Relaxed structures from a DFT study of interstitial Ag in PbZrO3 (Pbam)

They can include metastable forms and reference structures, such as a clean host or a free molecule. Learned potentials proposed many of the starting structures, and made any amorphous part.

A periodic cell (AgO48Pb16Zr16, charge +2, atomic moments summing to 0.9 μB), relaxed in r2SCAN:
81
Lattice="-5.9157 0 8.2202 5.9157 0 8.2202 0 11.8259 0" pbc="T T T"
O 0.249 2.723 1.907
O -0.101 8.876 1.908
Zr 1.396 4.437 2.051
Zr -1.446 7.326 2.1
O -0.13 5.783 2.235
O -0.143 11.692 2.312
O -1.305 1.806 4.132
O 1.604 4.047 4.121
Pb -1.819 4.459 4.137
Pb 1.785 7.387 4.104
O -1.701 7.738 4.13
O 1.353 10.043 4.128
Pb 1.148 1.607 4.162
Pb -1.232 10.332 4.24
O -3.041 5.948 5.811
O 2.857 5.952 5.821
O -0.069 11.77 5.876
O -0.098 5.832 6.023
O 2.899 0.066 6.084
O -2.909 11.787 6.115
Zr -1.548 1.496 6.188
Zr 4.389 1.563 6.186
Zr 1.391 4.452 6.189
Zr -1.452 7.346 6.177
Zr -4.36 10.349 6.174
Ag 4.398 10.313 6.171
Zr 1.431 10.37 6.17
O 0.235 2.745 6.346
O -2.763 3.114 6.391
O 3.159 3.147 6.354
O 2.83 8.785 6.402
O -0.187 8.979 6.355
O -3.089 8.754 6.476
Pb -1.268 10.362 8.095
O -1.175 1.172 8.234
O 4.704 1.256 8.243
Pb -4.733 1.446 8.202
Pb 1.232 1.471 8.238
Pb -1.762 4.413 8.223
Pb 4.176 4.419 8.23
O -4.164 4.739 8.233
O 1.767 4.753 8.234
O -1.793 7.01 8.233
O 4.119 6.984 8.231
Pb -4.189 7.515 8.237
O -4.684 10.613 8.249
O 1.154 10.661 8.227
Pb 1.794 7.432 8.271
Pb 4.542 10.45 8.9
O 2.865 8.82 9.968
O 0.24 2.74 10.106
O -2.745 3.14 10.093
O 3.17 3.163 10.11
O -3.037 8.825 10.105
O -0.167 8.959 10.138
O 2.959 0.018 10.307
Zr -1.535 1.523 10.264
Zr 4.378 1.56 10.308
Zr 1.414 4.439 10.296
Zr -1.441 7.287 10.274
Zr -4.414 10.361 10.282
Zr 1.515 10.364 10.318
O -0.103 5.796 10.412
O -2.93 11.813 10.418
O -3.066 5.958 10.63
O 2.835 5.994 10.645
O -0.024 11.797 10.599
Pb -1.446 10.242 11.655
Pb 1.113 1.515 12.3
O -1.301 1.828 12.338
O 1.606 4.047 12.342
Pb -1.827 4.408 12.321
O -1.679 7.66 12.332
O 1.538 10.031 12.341
Pb 1.751 7.42 12.397
O 0.01 0 14.138
O -0.102 5.776 14.248
Zr 1.422 4.421 14.398
Zr -1.434 7.266 14.373
O 0.216 2.762 14.598
O -0.016 8.793 14.552

A periodic cell (AgO48Pb16Zr16, charge -1), relaxed in r2SCAN:
81
Lattice="-5.9157 0 8.2202 5.9157 0 8.2202 0 11.8259 0" pbc="T T T"
O -0.063 8.9 1.744
O -0.18 3.158 1.895
Ag 1.378 1.449 2.078
Zr 1.438 4.443 2.053
Zr -1.386 7.384 2.05
O -0.324 11.562 2.243
O 0.121 6.014 2.273
Pb 1.766 7.366 4.023
O -1.55 1.749 4.1
O 1.681 4.1 4.116
Pb -1.719 4.472 4.102
O -1.639 7.737 4.09
O 1.347 10.124 4.105
Pb -1.144 10.391 4.187
Pb 1.55 1.556 4.777
O -2.898 5.871 5.766
O -0.002 5.923 5.935
O 2.948 5.955 5.851
O -0.026 11.813 5.863
O 2.954 11.82 6.049
Zr -1.483 1.492 6.127
Zr -4.409 10.277 6.129
Zr 4.441 1.462 6.208
Zr 1.45 4.521 6.176
Zr -1.397 7.399 6.174
Zr 1.54 10.301 6.213
O -2.943 11.799 6.155
O -3.144 8.678 6.336
O -0.114 8.961 6.286
O 0.064 2.923 6.372
O 3.015 2.99 6.427
O -2.879 3.011 6.462
O 2.83 8.768 6.466
Pb -4.436 1.369 7.582
O 4.668 1.226 8.226
Pb -1.707 4.407 8.171
O -4.156 4.778 8.224
O 1.684 4.813 8.226
O 4.171 7.03 8.225
O -1.727 7.075 8.221
Pb 1.824 7.425 8.204
O -4.637 10.643 8.215
O 1.154 10.655 8.227
O -1.294 1.161 8.257
Pb 4.201 4.265 8.253
Pb -4.244 7.472 8.27
Pb -1.319 10.411 8.28
Pb 1.24 1.505 8.44
Pb 4.755 10.356 8.35
O 2.949 2.982 9.891
O 2.843 8.781 10.004
O -2.539 3.389 10.106
O -3.203 8.65 10.063
O -0.214 9.055 10.133
O 0.153 2.796 10.167
O 2.776 0.128 10.338
Zr -1.674 1.415 10.289
Zr 4.33 1.477 10.277
Zr 1.414 4.467 10.284
Zr -1.436 7.397 10.271
Zr 1.521 10.332 10.264
Zr -4.358 10.395 10.283
O -2.442 11.233 10.319
O -0.037 5.898 10.452
O 0.046 0.069 10.627
O 3.022 5.845 10.608
O -2.97 5.972 10.708
Pb 1.202 1.482 12.119
Pb -1.755 4.402 12.18
Pb -1.231 10.343 12.195
O -1.516 1.726 12.329
O 1.673 4.096 12.322
O -1.623 7.794 12.339
O 1.399 10.019 12.316
Pb 1.84 7.373 12.391
O 0.087 0.077 14.121
O 0.1 6.026 14.196
Zr 1.417 4.489 14.362
Zr -1.41 7.394 14.372
O 0.031 2.986 14.544
O -0.122 8.974 14.683

A periodic cell (AgO48Pb16Zr16, charge -1), relaxed in r2SCAN with forces of up to 0.14 eV/Å left:
81
Lattice="-5.9157 0 8.2202 5.9157 0 8.2202 0 11.8259 0" pbc="T T T"
O 0.093 2.917 1.702
Zr -1.454 7.369 2.024
Zr 1.398 4.458 2.062
O -0.21 9.008 2.063
O 0.011 5.948 2.216
O 0.126 0.118 2.285
Pb 1.213 1.446 4.126
O -1.222 1.887 4.109
O 1.596 4.051 4.108
Pb -1.826 4.482 4.14
Pb 1.806 7.441 4.088
O -1.724 7.727 4.107
Pb -0.996 10.038 4.117
O 1.442 10.144 4.108
O -2.951 5.895 5.81
O 2.962 5.872 5.753
O 0.088 0.082 5.917
O -0.035 5.904 5.994
Zr 4.364 1.463 6.077
O -0.194 8.989 6.146
Zr -1.5 1.5 6.204
Zr 1.397 4.46 6.161
Zr -1.457 7.371 6.194
Zr -4.438 10.355 6.19
Zr 1.515 10.383 6.21
O 3.087 3.05 6.432
O -3.194 8.686 6.385
O 2.731 8.692 6.387
O -2.794 11.646 6.442
O 3.052 11.696 6.387
O 0.127 2.883 6.503
O -2.789 3.086 6.46
O 4.757 1.144 8.183
Pb -4.715 1.532 8.224
Pb 1.211 1.541 8.245
Pb 4.178 4.339 8.181
O -4.146 4.843 8.239
O 1.756 4.84 8.198
O -1.79 7.085 8.226
O 4.124 7.086 8.212
Pb -4.206 7.495 8.218
Pb 1.718 7.494 8.215
O -4.808 10.492 8.211
Pb -1.421 10.523 8.233
O 1.105 10.492 8.229
Pb 4.5 10.525 8.195
O -1.161 1.148 8.254
Pb -1.737 4.345 8.272
O 3.09 3.052 9.944
O 0.119 2.904 9.97
O -2.85 3.029 9.993
O 3.139 11.63 10.001
O -3.207 8.669 10.064
O 2.705 8.671 10.053
O -2.83 11.657 10.057
Zr 4.409 1.502 10.242
Zr 1.431 4.503 10.235
O -0.199 8.997 10.215
Zr -4.404 10.384 10.23
Zr 1.484 10.356 10.246
Zr -1.434 7.412 10.271
Zr -1.555 1.461 10.36
O -0.007 5.934 10.412
O 0.001 0.007 10.599
O 2.989 5.873 10.62
O -2.933 5.858 10.684
Ag 2.863 0.276 12.334
O -2.203 1.276 12.325
Pb 0.807 1.883 12.332
O 1.622 4.146 12.331
Pb -1.848 4.548 12.343
Pb 1.75 7.474 12.327
O -1.709 7.723 12.328
O 1.405 9.96 12.328
Pb -1.173 10.361 12.313
O -0.016 11.818 14.064
O -0.032 5.911 14.242
Zr 1.423 4.5 14.431
Zr -1.439 7.416 14.385
O -0.173 8.97 14.449
O 0.134 2.897 14.706

A periodic cell (AgO48Pb16Zr16, charge -2, atomic moments summing to 0.6 μB), relaxed in r2SCAN with forces of up to 0.13 eV/Å left:
81
Lattice="-5.9157 0 8.2202 5.9157 0 8.2202 0 11.8259 0" pbc="T T T"
O 0.022 2.985 1.747
O -0.143 8.999 1.904
Zr -1.395 7.415 2.024
Zr -1.457 1.516 2.09
O 0.03 5.968 2.237
O 0.001 0.024 2.364
Pb 1.633 1.587 3.507
Pb -1.15 10.411 4.01
O -1.593 1.798 4.106
O 1.675 4.117 4.077
Pb -1.74 4.499 4.126
O -1.642 7.754 4.107
O 1.335 10.107 4.102
Pb 1.754 7.382 4.156
O 2.923 6.001 5.717
O -2.896 5.865 5.825
O 0.105 6.022 5.931
O -3.147 0.155 6.024
O -0.338 11.57 5.985
Zr 4.23 1.454 6.144
Zr -1.388 7.411 6.148
Zr 1.553 10.424 6.138
O 3.452 11.272 6.111
Zr -1.573 1.506 6.162
Ag 1.376 1.468 6.169
Zr 1.442 4.449 6.154
Zr -4.416 10.361 6.157
O -0.204 3.186 6.319
O 3.404 3.449 6.311
O 2.713 8.681 6.371
O -3.075 8.819 6.407
O -2.968 3.009 6.527
O -0.058 8.913 6.45
Pb -4.675 1.577 8.069
Pb -1.69 4.336 8.146
Pb -1.186 10.385 8.075
Pb 4.587 10.438 8.141
O -1.264 1.185 8.206
O 4.649 1.159 8.18
O 1.739 4.809 8.198
O -4.276 4.867 8.178
O -1.75 7.096 8.197
O 4.174 7.105 8.203
Pb -4.114 7.454 8.216
Pb 1.661 7.499 8.152
O -4.757 10.704 8.196
O 1.271 10.652 8.222
Pb 4.219 4.444 8.284
Pb 1.506 1.409 8.857
O -2.835 3.098 9.813
O 3.032 3.029 9.947
O -3.128 8.754 9.978
O -0.148 9.014 9.992
O -0.004 3.043 10.106
O 2.733 8.683 10.112
Zr -1.494 1.51 10.221
Zr -4.443 4.517 10.237
Zr -4.376 10.335 10.216
Zr 1.41 4.513 10.281
Zr -1.419 7.423 10.272
Zr 1.494 10.33 10.298
O 3.033 11.768 10.322
O 0.116 6.075 10.437
O -2.882 11.736 10.362
O 3.032 5.882 10.641
O -2.967 5.971 10.565
O 0.007 0.05 10.663
Pb 1.829 7.441 12.219
O -1.676 1.778 12.305
O 1.683 4.125 12.318
O -1.628 7.788 12.307
O 1.402 10.005 12.331
Pb -1.252 10.435 12.365
Pb -1.723 4.468 12.504
Pb 1.298 1.474 12.551
O 0.016 0.076 13.95
O -0.074 5.901 14.177
Zr 1.404 4.489 14.364
Zr -1.447 7.441 14.366
O 0.149 2.81 14.47
O -0.191 9.05 14.562

A periodic cell (AgO48Pb16Zr16, charge -3), relaxed in r2SCAN:
81
Lattice="-5.9157 0 8.2202 5.9157 0 8.2202 0 11.8259 0" pbc="T T T"
O -0.062 5.798 1.719
O 0.233 2.761 1.814
O -0.122 8.958 1.823
Zr -1.424 7.38 2.144
O 0.023 11.811 2.41
Pb 1.172 1.537 4.084
O -1.256 1.806 4.13
O 1.628 4.038 4.129
Ag 0.041 5.835 4.103
O -1.833 7.971 4.134
O 1.315 10.003 4.146
Pb -2.057 4.176 4.167
Pb 2.019 7.667 4.194
Pb -1.171 10.351 4.209
O 0.078 0.05 5.85
O -2.94 5.88 5.912
O 3.007 5.882 5.943
O -2.859 11.724 6.022
O 3.057 11.742 6.019
Zr -1.372 7.313 6.105
Zr -1.497 1.458 6.236
Zr 4.379 1.484 6.211
Zr 1.458 4.466 6.221
Zr -4.349 10.336 6.223
Zr 1.54 10.385 6.238
O -2.897 2.918 6.307
O 3.047 2.977 6.376
O -3.175 8.688 6.412
O 2.781 8.761 6.444
O -0.238 9.045 6.402
O 0.15 2.862 6.524
O 0.039 5.902 6.803
O 4.744 1.072 8.23
Pb -4.664 1.589 8.204
Pb 1.283 1.627 8.238
O -4.1 4.597 8.205
O -1.813 7.131 8.235
Pb -4.168 7.335 8.238
O -4.694 10.688 8.24
O -1.196 1.081 8.262
Pb 4.306 4.559 8.282
Pb -1.451 4.678 8.3
O 1.866 4.661 8.291
O 4.129 7.122 8.269
Pb 1.69 7.273 8.336
Pb -1.245 10.178 8.261
Pb 4.678 10.199 8.286
O 1.192 10.701 8.261
O 0.231 2.766 10.021
O 3.144 3.01 10.025
O -3.029 8.839 10.037
O 2.872 8.831 10.05
O -0.117 8.951 9.996
O -0.074 5.815 10.068
O -2.763 3.03 10.18
Zr -4.406 4.409 10.211
Zr 4.41 1.428 10.265
Zr -1.512 1.45 10.277
Zr 1.554 10.337 10.29
Zr -4.373 10.376 10.29
Zr 1.487 4.417 10.406
Zr -1.439 7.383 10.383
O -2.944 0.004 10.492
O 2.95 0.008 10.469
O -2.952 5.907 10.519
O 2.886 5.981 10.573
O 0.005 11.797 10.771
Pb -1.698 4.357 12.314
Pb 1.141 1.455 12.354
O -1.264 1.863 12.367
O 0.738 4.344 12.369
O -0.847 7.45 12.365
Pb 1.691 7.458 12.437
O 1.325 9.928 12.365
Pb -1.115 10.37 12.437
O 0.064 0.013 13.971
Zr 1.442 4.436 14.357
Zr -1.422 7.358 14.401
O 0.06 5.962 14.639
O 0.14 2.82 14.718
O -0.213 9.053 14.67

A periodic cell (AgO48Pb16Zr16, charge -4, atomic moments summing to 0.7 μB), relaxed in r2SCAN:
81
Lattice="-5.9157 0 8.2202 5.9157 0 8.2202 0 11.8259 0" pbc="T T T"
O -0.206 9.091 1.712
O -0.191 3.192 1.966
Zr -1.407 7.371 2.046
Zr -1.433 1.414 2.111
Zr 1.502 4.512 2.111
Zr 1.445 10.403 2.102
O 0.153 6.127 2.172
O -0.021 11.795 2.903
Pb -1.387 4.257 4.013
Pb 1.816 7.471 4.029
O -1.53 7.665 4.098
O 1.363 9.936 4.145
Pb 1.272 1.46 4.241
O -1.162 1.904 4.193
O 1.106 4.283 4.155
Pb -1.284 10.361 4.29
O -2.833 11.722 5.832
O 0.129 0.126 5.893
O -2.927 3.055 5.867
O -2.913 5.914 5.915
O 3.039 5.859 5.912
O 2.954 2.9 5.986
O 3.066 11.739 5.992
Zr 1.588 4.43 6.148
O -3.235 8.679 6.112
Zr -1.578 1.49 6.218
Zr -1.407 7.348 6.151
Zr 1.543 10.319 6.171
O 0.076 5.994 6.254
O 2.74 8.667 6.295
O -0.246 9.096 6.308
O -0.004 2.984 6.608
Pb -5.233 0.609 8.217
O -1.081 0.882 8.218
O 4.306 1.703 8.215
Ag -3.421 2.524 8.223
Pb 4.675 4.125 8.213
Pb -1.126 4.396 8.214
O -4.525 4.604 8.219
O 1.739 4.657 8.217
O 4.172 7.136 8.218
Pb 1.792 7.246 8.212
O -1.777 7.456 8.217
Pb -4.181 7.696 8.212
O -4.006 10.244 8.219
Pb -1.337 10.224 8.217
Pb 4.456 10.246 8.223
O 1.281 10.585 8.217
Pb 1.207 1.412 8.254
O -0.011 2.991 9.823
O 2.732 8.658 10.138
O -0.256 9.107 10.132
Zr -1.583 1.491 10.221
O 0.075 5.994 10.174
Zr 1.589 4.435 10.288
Zr -1.409 7.347 10.282
O -3.231 8.679 10.325
Zr 1.543 10.316 10.267
O 2.932 2.881 10.431
O 3.08 11.726 10.431
O 0.166 0.161 10.516
O 3.05 5.849 10.524
O -2.911 5.912 10.524
O -2.933 3.054 10.595
O -2.82 11.714 10.605
Pb 1.277 1.461 12.204
O -1.153 1.903 12.24
Pb -1.299 10.337 12.161
O 1.115 4.281 12.28
O -1.523 7.665 12.338
O 1.358 9.94 12.289
Pb -1.399 4.247 12.424
Pb 1.82 7.475 12.409
O -0.031 11.79 13.528
Zr -1.429 1.411 14.322
Zr 1.503 4.512 14.322
O 0.152 6.124 14.271
Zr 1.441 10.406 14.335
Zr -1.408 7.37 14.39
O -0.179 3.182 14.471
O -0.205 9.089 14.723

A periodic cell (AgO48Pb16Zr16, charge +3), relaxed in r2SCAN:
81
Lattice="-5.9157 0 8.2202 5.9157 0 8.2202 0 11.8259 0" pbc="T T T"
O -0.181 8.997 1.725
O 0.265 2.777 1.923
Zr 1.43 10.273 2.004
Zr -1.421 7.387 2.058
O 0.004 5.901 2.185
O 0.003 0.01 2.457
Pb 0.908 1.782 4.101
O -1.328 1.87 4.098
O 1.632 4.016 4.097
Pb -1.78 4.49 4.067
Pb 1.764 7.385 4.125
O -1.599 7.743 4.1
O 1.312 9.943 4.101
Pb -1.189 10.44 4.121
O 0.027 0.03 5.739
O 2.989 5.906 5.706
O -2.923 5.903 5.79
O 0.063 5.957 6.01
O -2.917 11.805 5.975
Zr -1.413 7.382 6.145
O 2.985 11.816 6.143
Zr -1.55 1.464 6.191
Zr 1.478 4.487 6.175
Zr 1.432 10.275 6.201
Zr -4.335 10.371 6.192
O 0.237 2.803 6.273
O -2.767 3.075 6.414
O 3.175 3.083 6.422
O -3.152 8.718 6.398
O 2.741 8.71 6.405
O -0.222 9.038 6.449
Pb 1.309 1.52 8.088
Pb 4.648 10.302 8.107
O -1.136 1.129 8.19
O 4.781 1.122 8.228
Pb -1.705 4.412 8.168
Pb 4.214 4.402 8.237
O -4.095 4.792 8.216
O 1.814 4.795 8.203
O -1.778 7.03 8.215
O 4.133 7.034 8.201
Pb -4.178 7.424 8.179
Pb 1.745 7.419 8.248
O -4.744 10.707 8.191
O 1.169 10.702 8.228
Pb -4.615 1.52 8.308
Pb -1.272 10.31 8.328
O 0.26 2.79 9.969
O -2.696 3.128 10.023
O 3.19 3.112 10.021
O -3.137 8.747 9.996
O 2.808 8.758 9.995
O -0.2 9.024 10.144
Zr 4.371 1.456 10.225
Zr -1.394 1.553 10.216
Zr -4.448 4.492 10.237
Zr -1.44 7.341 10.242
Zr 1.585 10.364 10.227
O -2.95 0.016 10.278
Zr 1.45 4.447 10.271
O 2.952 0.024 10.444
O -0.033 5.865 10.407
O 2.955 5.931 10.627
O -2.957 5.927 10.712
O 0.009 11.799 10.678
Ag -2.94 0.003 12.321
Pb 1.226 1.385 12.294
O -1.273 1.886 12.318
O 1.637 4.087 12.317
Pb -1.728 4.436 12.281
O -1.595 7.811 12.32
Pb -0.873 10.045 12.317
O 1.364 9.96 12.319
Pb 1.815 7.333 12.355
O 0.036 11.822 13.964
O 0.036 5.931 14.234
Zr -1.393 1.555 14.414
Zr 1.457 4.441 14.36
Zr -1.432 7.335 14.399
O -0.227 9.051 14.494
O 0.217 2.834 14.695

A periodic cell (AgO48Pb16Zr16, charge -1), relaxed in r2SCAN:
81
Lattice="-5.9157 0 8.2202 5.9157 0 8.2202 0 11.8259 0" pbc="T T T"
O -0.115 8.954 1.808
O 0.209 2.841 1.9
Zr 1.437 4.499 2.017
Zr -1.408 7.416 2.04
O -0.029 5.897 2.184
O -0.008 11.824 2.406
O -1.568 1.733 4.099
Pb 0.953 1.809 4.095
O 1.707 4.192 4.094
Pb -1.813 4.473 4.058
Pb 1.792 7.422 4.133
O -1.646 7.779 4.101
O 1.156 9.818 4.101
Pb -1.15 10.351 4.131
O -2.919 5.901 5.739
O 0.027 0.025 5.796
O 3.003 5.888 5.899
O 0.044 5.963 6.017
Zr -1.527 1.467 6.181
Zr 1.449 4.487 6.172
Zr -1.402 7.408 6.166
Zr -4.35 10.369 6.185
Zr 1.513 10.379 6.169
O 0.168 2.873 6.291
O -2.91 11.8 6.258
O 3.125 3.037 6.389
O -3.145 8.712 6.436
O 2.776 8.738 6.367
O -0.177 9.013 6.373
O -2.781 3.074 6.458
O 2.995 11.809 6.684
Pb 1.357 1.439 8.136
Pb 4.608 10.373 8.147
O -1.056 1.2 8.199
O 4.86 1.191 8.221
Pb -1.725 4.371 8.228
Pb 4.198 4.359 8.156
O -4.119 4.784 8.2
O 1.789 4.781 8.216
O -1.753 7.042 8.201
O 4.157 7.037 8.218
Pb 1.764 7.459 8.186
O -4.819 10.648 8.2
O 1.091 10.643 8.215
Pb -4.566 1.441 8.267
Pb -4.16 7.465 8.26
Pb -1.308 10.381 8.279
O -2.973 0.046 9.747
O 2.825 8.765 9.947
O 3.188 3.124 9.988
O -3.087 8.796 10.028
O 0.217 2.816 10.062
O -2.727 3.107 10.064
O -0.127 8.951 10.113
O 2.936 0.043 10.161
Zr -1.473 1.45 10.239
Zr 4.389 1.459 10.232
Zr -1.411 7.34 10.244
Zr 1.566 10.363 10.235
Zr 1.441 4.42 10.251
Zr -4.411 10.376 10.254
O -0.015 5.859 10.399
O -2.976 5.951 10.52
O 0.002 11.801 10.62
O 2.949 5.937 10.678
Pb 1.178 1.474 12.285
O -1.147 1.99 12.316
O 1.684 4.053 12.317
Pb -1.755 4.387 12.27
O -1.668 7.636 12.323
Pb -0.913 10.011 12.324
O 1.624 10.109 12.317
Ag -2.942 11.811 12.318
Pb 1.849 7.348 12.364
O 0.04 0.002 14.015
O 0.067 5.932 14.237
Zr -1.47 1.449 14.39
Zr 1.443 4.41 14.377
Zr -1.401 7.326 14.4
O -0.167 8.985 14.528
O 0.15 2.874 14.597

A periodic cell (AgO48Pb16Zr16, charge +2, atomic moments summing to 0.9 μB), relaxed in r2SCAN:
81
Lattice="-5.9157 0 8.2202 5.9157 0 8.2202 0 11.8259 0" pbc="T T T"
O 0.022 3.019 1.882
O -0.242 9.071 1.862
Zr 1.426 4.551 2.086
Zr -1.43 7.395 2.055
O 0.087 6.037 2.197
O 0.007 0.005 2.309
O -1.448 1.783 4.128
O 1.647 4.15 4.128
Pb -1.772 4.4 4.067
Pb 1.816 7.418 4.142
O -1.613 7.778 4.109
O 1.293 9.995 4.114
Pb -1.132 10.292 4.14
Pb 1.338 1.562 4.772
O -2.877 5.851 5.797
O 3.029 5.879 5.816
O -0.006 0.004 5.88
O 2.891 0.024 6.038
O 0.057 5.988 6.052
Zr -4.398 10.253 6.141
O -2.996 11.815 6.124
Zr -1.558 1.445 6.152
Zr 4.365 1.455 6.165
Zr 1.431 4.53 6.185
Zr -1.432 7.378 6.154
Zr 1.519 10.295 6.191
O 3.062 3.035 6.342
O 0.185 2.832 6.362
O -3.162 8.681 6.365
O 2.738 8.685 6.357
O -0.237 9.057 6.351
O -2.858 3.021 6.465
Pb -4.608 1.363 7.557
O -1.168 1.155 8.226
O 4.676 1.215 8.203
Pb 4.188 4.303 8.228
Pb -1.799 4.387 8.192
O -4.127 4.829 8.222
O 1.796 4.8 8.227
O -1.78 7.062 8.222
O 4.146 7.08 8.223
Pb -4.182 7.402 8.218
Pb 1.745 7.409 8.234
Pb -1.239 10.328 8.211
O -4.721 10.567 8.21
O 1.172 10.627 8.226
Pb 1.233 1.477 8.332
Pb 4.719 10.379 8.251
O 3.088 3.062 10.013
O 0.164 2.855 10.077
O -2.831 3.033 10.055
O -3.179 8.663 10.092
O 2.731 8.682 10.077
O -0.265 9.084 10.12
Zr -1.436 1.447 10.282
Ag -4.378 1.505 10.269
Zr 4.36 1.468 10.29
Zr 1.44 4.468 10.279
Zr -1.408 7.359 10.267
Zr -4.398 10.259 10.265
Zr 1.548 10.335 10.266
O 0.108 6.007 10.427
O -2.888 11.737 10.37
O 2.962 11.808 10.362
O 0.085 0.065 10.572
O -2.863 5.858 10.638
O 3.031 5.872 10.653
Pb 1.182 1.498 12.251
O -1.335 1.772 12.325
O 1.677 4.083 12.323
Pb 1.798 7.351 12.283
O -1.625 7.774 12.332
O 1.289 10.015 12.32
Pb -1.16 10.205 12.266
Pb -1.801 4.425 12.383
O 0.108 0.12 14.153
O 0.08 6.005 14.218
Zr 1.43 4.497 14.359
Zr -1.412 7.385 14.406
O 0.1 2.928 14.522
O -0.25 9.08 14.554

A periodic cell (AgO96Pb32Zr32, charge +1), relaxed in r2SCAN:
161
Lattice="0 11.8259 -8.2202 0 -11.8259 -8.2202 -11.8314 0 -8.2202" pbc="T T T"
O -8.826 -0.013 -22.467
O -11.772 0.036 -22.269
O -10.415 -1.819 -20.55
Pb -10.658 1.402 -20.554
O -10.221 4.069 -20.55
O -5.906 0.006 -18.895
O -11.767 0.039 -18.828
O -11.83 5.92 -18.656
O -8.818 -0.023 -18.63
Zr -10.406 -7.387 -18.489
Zr -10.257 -1.444 -18.458
Zr -7.427 1.489 -18.504
Zr -10.407 4.452 -18.503
O -11.632 -9.013 -18.25
O -6.117 -2.811 -18.251
O -5.714 2.813 -18.259
O -8.687 3.095 -18.257
O -9.058 -3.098 -18.225
O -11.66 2.85 -18.171
Pb -10.583 -10.3 -16.471
Pb -7.163 -1.53 -16.472
O -4.772 -1.121 -16.465
Pb -7.659 4.393 -16.45
Pb -10.086 7.429 -16.45
Pb -7.66 -7.432 -16.431
O -10.038 -7.03 -16.438
O -7.708 -4.796 -16.437
Pb -10.086 -4.396 -16.429
O -10.656 -1.166 -16.436
O -7.089 1.162 -16.443
Pb -10.584 1.527 -16.411
Pb -4.678 1.507 -16.411
O -10.036 4.793 -16.442
O -7.707 7.028 -16.442
O -11.651 -8.982 -14.7
O -6.087 -2.849 -14.707
O -8.686 3.096 -14.651
O -9.048 8.738 -14.662
O -8.68 -8.725 -14.621
O -9.059 -3.099 -14.623
O -3.157 -3.087 -14.625
O -11.627 2.809 -14.63
O -2.746 3.096 -14.617
O -0.193 -2.815 -14.541
O -2.961 0.003 -14.503
O -5.715 2.811 -14.54
Zr -7.425 -10.339 -14.378
Zr -10.404 -7.372 -14.379
Zr -4.491 -7.388 -14.378
Zr -7.338 -4.454 -14.377
Zr -10.319 -1.491 -14.376
Zr -4.454 -1.504 -14.436
Zr -7.488 1.442 -14.421
Zr -1.461 1.498 -14.436
Zr -10.405 4.44 -14.391
Zr -4.478 4.482 -14.411
Zr -7.34 7.385 -14.39
Zr -10.255 10.382 -14.422
O -5.91 5.923 -14.255
O -5.913 -5.92 -14.227
O -8.925 0.018 -14.248
O -8.874 -5.911 -14.003
O -2.954 -5.914 -14.01
O -5.976 -0.038 -14.048
O -8.876 5.916 -13.991
O -2.964 5.918 -14.011
Pb -4.74 -10.368 -12.332
O -7.234 -9.97 -12.33
O -4.271 -7.751 -12.329
Pb -7.713 -7.388 -12.332
Pb -1.793 -7.384 -12.332
Pb -4.13 -4.453 -12.323
Pb -10.031 -4.441 -12.326
O -7.522 -4.071 -12.329
O -1.612 -4.129 -12.329
O -10.513 -1.859 -12.329
O -4.654 -1.872 -12.33
Pb -0.907 -1.828 -12.33
Pb -7.087 -1.405 -12.327
Ag -2.956 -0.007 -12.33
Pb -10.663 1.458 -12.332
O -7.33 1.819 -12.329
Pb -5.005 1.82 -12.331
O -1.258 1.869 -12.329
O -10.193 4.081 -12.33
O -4.302 4.127 -12.33
Pb -1.786 4.447 -12.342
Pb -7.741 4.465 -12.337
Pb -10.005 7.355 -12.322
Pb -4.121 7.38 -12.327
O -7.553 7.744 -12.329
O -4.584 9.975 -12.329
Pb -7.083 10.367 -12.327
O -8.87 -5.917 -10.656
O -8.871 5.91 -10.668
O -2.952 -5.917 -10.649
O -5.971 -0.036 -10.613
O -2.961 5.915 -10.649
O -5.906 -5.913 -10.435
O -0.004 -5.924 -10.403
O -8.918 0.009 -10.414
O -5.905 5.929 -10.401
Zr -1.531 -10.36 -10.288
Zr -4.491 -7.391 -10.28
Zr -7.34 -4.456 -10.28
Zr -10.321 -1.49 -10.282
Zr -7.34 7.383 -10.269
Zr -1.423 7.385 -10.282
Zr -4.381 10.359 -10.287
Zr -1.437 -4.484 -10.247
Zr -4.454 -1.502 -10.223
O -2.955 -0.003 -10.157
Zr -7.489 1.44 -10.238
Zr -1.461 1.501 -10.225
Zr -4.475 4.481 -10.249
O -0.198 -2.813 -10.12
O -5.721 2.813 -10.117
O -2.758 -8.732 -10.025
O -9.067 -3.105 -10.038
O -3.165 -3.095 -10.038
O -6.095 -2.844 -9.958
O -8.696 3.086 -10
O -2.757 3.086 -10.034
O -3.159 8.728 -10.024
O -0.207 9.014 -10.037
Pb -4.674 1.509 -8.251
O -1.146 -10.698 -8.244
Pb -1.723 -7.447 -8.233
O -4.133 -7.057 -8.222
O -1.779 -4.773 -8.216
Pb -4.19 -4.381 -8.206
Pb -7.163 -1.528 -8.185
Pb -1.238 -1.51 -8.249
O -10.657 -1.165 -8.223
O -4.769 -1.127 -8.195
O -1.143 1.12 -8.195
O -7.088 1.162 -8.217
Pb -1.724 4.378 -8.213
O -4.136 4.771 -8.216
O -1.778 7.053 -8.223
Pb -4.188 7.444 -8.229
Pb -1.24 10.314 -8.19
O -3.154 -3.094 -6.417
O -6.112 -2.815 -6.408
O -0.2 -2.815 -6.4
O -5.708 2.811 -6.403
O -2.752 3.099 -6.414
Zr -1.422 -4.437 -6.158
Zr -4.382 -1.467 -6.151
Zr -1.532 1.465 -6.152
Zr -1.439 7.342 -6.191
O -0.009 -5.916 -6.001
O -2.959 0.002 -6.028
O -0.01 5.894 -6.038
O -5.909 0.003 -5.764
O -0.008 -0.008 -5.765
O -1.644 -4.076 -4.11
Pb -1.175 -1.461 -4.107
O -1.328 1.851 -4.11
O -0.005 -0.004 -2.454
O -2.957 -0.001 -2.191
